Simulation summary

With HSE06, we obtain for Ge1 Rh1 Te1 (Pbca, orthorhombic) a calculated lowest direct bandgap of 0.81 eV and a calculated electronic band gap Eg with SOC included of 0.65 eV. With r²SCAN+U, we obtain for Fe1 H1 Li3 O8 P2 (P1̄, triclinic) a calculated lowest direct bandgap of 3.67 eV. With r²SCAN+rVV10, we obtain for BaGa2As2 (P21/c) a calculated lowest direct bandgap of 1.58 eV. Calculations on CuMg2InSe4 (Cm) with HSE06 yield a calculated lowest direct bandgap of 1.03 eV. With HSE06, we obtain for Gd2 O4 Ra1 (Pnma, orthorhombic) a calculated lowest direct bandgap of 4.78 eV. With HSEsol, we obtain for 8H-silicon carbide a calculated lowest direct bandgap of 3.80 eV, a mass per unit volume of 3.27 g/cm3 and a ΔE vs. competing phases of -312 meV per atom. Experiment gives SiC (4-layer polytype, P63mc) a density of 3.19 g/cm³ (ceramic, sintered, mixed 4H/6H, powder with 0.22 wt% O). Experiment gives SiC (cubic, F-43m) a smallest direct gap of 6.0 eV (300 K). With HSE06, we obtain for Ca3 Ga2 N4 (C2/c, monoclinic) a calculated lowest direct bandgap of 3.23 eV. With HSE06, we obtain for Mg1 Te3 Zn2 (Imm2, orthorhombic) a calculated lowest direct bandgap of 2.50 eV and a calculated electronic band gap Eg with SOC included of 2.20 eV. With HSE06, we obtain for Bi1 Ge1 Te3 (R3̄, rhombohedral) a calculated lowest direct bandgap of 0.60 eV and a calculated electronic band gap Eg with SOC included of 0.07 eV. With HSE06, we obtain for Be1 Cd1 S2 (I4̄2d, tetragonal) a calculated lowest direct bandgap of 3.56 eV and a calculated electronic band gap Eg with SOC included of 3.55 eV. With HSE06, we obtain for Ba2 O6 Sb1 Tb1 (Fm3̄m, cubic) (remark: 4f levels left out) a calculated lowest direct bandgap of 5.66 eV. With HSEsol, we obtain for Br5 Hg1 Tl3 (I4/mcm, tetragonal) a calculated lowest direct bandgap of 2.66 eV, a calculated electronic band gap Eg with SOC included of 2.49 eV, a mass per unit volume of 7.07 g/cm3 and a ΔE vs. competing phases of 17 meV per atom. With HSE06, we obtain for Br6 Cu2 Mo1 (R3̄, rhombohedral) a calculated lowest direct bandgap of 0.36 eV. With HSE06, we obtain for Cu2 Hg1 S3 Se1 Si1 (Cm, monoclinic) a calculated lowest direct bandgap of 1.46 eV, a calculated electronic band gap Eg with SOC included of 1.46 eV, a mass per unit volume of 5.43 g/cm3 and a ΔE vs. competing phases of 19 meV per atom. Calculations on ordered Sn₀.₅Ge₀.₅O₂ (Cmmm, orthorhombic) with HSE06 yield a calculated lowest direct bandgap of 2.63 eV and a calculated electronic band gap Eg with SOC included of 2.63 eV. With HSE06, we obtain for Bi2 In1 Nb1 O7 (Imma, orthorhombic) a calculated lowest direct bandgap of 3.10 eV. Experimentally, Bi2 In1 Nb1 O7 (Fd-3m) has a band gap of 2.7 eV. Calculations on Bi1 S1 Te1 (P2₁/c, monoclinic) with HSE06 yield a calculated lowest direct bandgap of 0.67 eV and a calculated electronic band gap Eg with SOC included of 0.00 eV. With r²SCANh, we obtain for Ag1 Pb1 Sb1 Te3 (P3m1, trigonal) a calculated lowest direct bandgap of 0.99 eV, a mass per unit volume of 7.39 g/cm3 and a ΔE vs. competing phases of 39 meV per atom. With HSE06, we obtain for La1 Mo2 O9 Sb1 (C2/c, monoclinic) a calculated lowest direct bandgap of 4.54 eV, a calculated electronic band gap Eg with SOC included of 4.48 eV, a mass per unit volume of 4.39 g/cm3 and a ΔE vs. competing phases of -31 meV per atom. With HSE06, we obtain for DySiO (R-3m) (remark: 4f levels left out) a calculated lowest direct bandgap of 1.58 eV and a calculated electronic band gap Eg with SOC included of 1.16 eV. With HSE06, we obtain for Ag2 Cd1 Ge1 S4 (Pna2₁, orthorhombic) a calculated lowest direct bandgap of 2.01 eV. As measured, it has a band gap of 2.32 eV (UV/vis/NIR diffuse reflectance). With HSE06, we obtain for F4 Pd1 Sr1 (I4/mcm, tetragonal) a calculated lowest direct bandgap of 3.66 eV, a mass per unit volume of 4.88 g/cm3 and a ΔE vs. competing phases of -18 meV per atom. As measured, it has a density of 4.97 g/cm³ (KBrF4 type, pycnometry). Calculations on Pr3Si2S8Cl (C2/c) with HSE06 (remark: 4f levels left out) yield a calculated lowest direct bandgap of 3.73 eV and a calculated electronic band gap Eg with SOC included of 3.69 eV. With r²SCAN+U, we obtain for Co1 Cu1 O7 P2 (P1, triclinic) a calculated lowest direct bandgap of 1.33 eV.